{"compound": "In4GeS3", "space_group": "Pmmn", "system": "(1 0 0) surface, 11.1 Å film", "method": "HSE06", "calculated band gap [eV]": 0.00}
{"compound": "GeSiC2", "space_group": "Ama2", "system": "(100) surface, 5.3 Å film", "method": "r2SCAN", "mean distance to the nearest neighbour [Å]": 1.671, "distance between the film's outermost nuclei [Å]": 5.099, "shortest distance between two atoms [Å]": 1.274}
{"compound": "ZrTi4VN6", "space_group": "P1", "system": "neutral titanium vacancy defect (site 3 of 4), 36-atom cell", "method": "vdW-DF-cx", "density of states within about 0.4 eV of the Fermi level [states/eV per atom]": 0.406}
{"compound": "SrScAg2", "space_group": "P4/mmm", "system": "gold replacing silver, 1 in 16", "method": "r2SCAN+SOC", "remark": "doubtful: it includes the strain energy of another functional's geometry", "substitution energy [eV]": -1.29}
{"compound": "Hf3Zr3MnSn2", "space_group": "P31m", "system": "neutral manganese antisite on the zirconium site, 27-atom cell", "method": "r2SCAN", "mean outward shift of the defect site's first shell of neighbours [Å]": -0.040, "largest shift of a host atom [Å]": 0.138}
{"compound": "Y3Zr3TaN8", "space_group": "R-3m", "system": "neutral Ta interstitial, 60-atom cell, from the pure elements", "method": "optB88-vdW", "remark": "doubtful: it includes the strain energy of another functional's geometry", "formation energy [eV]": -0.49}
{"compound": "CaMn4Ge6", "space_group": "I-42m", "system": "(0 0 1) surface, 8.7 Å film", "method": "HSEsol", "remark": "doubtful: it includes the strain energy of another functional's geometry", "surface energy [J/m2]": 0.95}
{"compound": "uranium(VI) oxide (UO3)", "space_group": "P2_12_12_1", "method": "HSE06", "lattice constant a [Å]": 5.261, "lattice constant b [Å]": 5.506, "lattice constant c [Å]": 7.596, "density [g/cm³]": 8.634, "mean distance to the nearest neighbour [Å]": 1.892, "shortest distance between two atoms [Å]": 1.786, "observed": "a = 5.224 Å (X-ray diffraction, on the paper's own axes), density 8.85 g/cm³ (η, X-ray)"}
{"compound": "indium monoselenide (InSe)", "space_group": "Pmmn", "method": "MGGAC", "density of states within about 0.4 eV of the Fermi level [states/eV per atom]": 0.108}
{"compound": "YFeGe2", "space_group": "R-3m", "method": "r2SCAN", "remark": "not the ground state; doubtful", "elastic constant C44 [GPa]": 53.85, "Poisson's ratio (Hill average)": 0.337, "longitudinal speed of sound in a polycrystal [km/s]": 4.609, "transverse speed of sound in a polycrystal [km/s]": 2.284, "elastic Debye temperature [K]": 289.6}
{"compound": "Ag2AlBS4", "space_group": "C2", "method": "PBEsol", "volume [Å³/atom]": 18.1}
{"compound": "Ag4Cu", "space_group": "P4/mmm", "system": "(101) surface, 8.4 Å film", "method": "LDA", "work function [eV]": 4.69}
{"compound": "ordered CuGa0.5Al0.5S2", "space_group": "Fmm2", "method": "PBEsol", "calculated band gap [eV]": 0.92}
{"compound": "ZrNb2N", "space_group": "P4/nmm", "system": "(1 0 0) surface, 9.8 Å film", "method": "r2SCAN+SOC", "remark": "doubtful: it includes the strain energy of another functional's geometry", "surface energy [J/m2]": 2.41}
{"compound": "NpAsTe", "space_group": "P4/nmm", "system": "(1 0 0) surface, 8.1 Å film", "method": "MACE-MPA-0 (machine-learned potential)", "surface energy [J/m2]": 0.81}
{"compound": "fluorite-type cobalt disilicide", "space_group": "Fm-3m", "system": "rhenium replacing silicon, 1 in 16", "method": "r2SCAN+SOC", "density of states within about 0.4 eV of the Fermi level [states/eV per atom]": 0.296}
{"compound": "Ga3Al2PAs4", "space_group": "P1", "system": "S substituting for As (site 4 of 4), 1 in 12", "method": "r2SCAN", "substitution energy [eV]": 0.70}
{"compound": "La2Al2Se", "space_group": "R-3m", "system": "(10-11) surface, 14.9 Å film", "method": "optB88-vdW", "density of states within about 0.2 eV of the Fermi level [states/eV per atom]": 0.548}
{"compound": "TaW5", "space_group": "C2/m", "system": "(1 1 0) surface, 9.0 Å film", "method": "r2SCAN", "density of states within about 0.2 eV of the Fermi level [states/eV per atom]": 0.728}
{"compound": "Mg3Y4Ru2", "space_group": "P2/m", "system": "neutral ruthenium antisite on the magnesium site (10-fold site), 36-atom cell", "method": "TM", "density of states within about 0.4 eV of the Fermi level [states/eV per atom]": 0.799}
{"compound": "Zr2VTe4", "space_group": "C2/m", "method": "PBEsol", "volume [Å³/atom]": 24.7}
{"compound": "NbPd", "system": "(100) film, about 9 Å thick (on the ordered crystal's own axes), with Ta for the outermost Nb", "method": "HSE06", "work function [eV]": 4.50}
{"compound": "Au4Bi4O4Se3S", "space_group": "Imm2", "method": "PBEsol", "formation energy [eV/atom]": -0.65}
{"compound": "MgSc3Zn", "space_group": "Cmcm", "system": "(0 0 1) surface, 9.4 Å film", "method": "PBEsol", "work function [eV]": 3.56}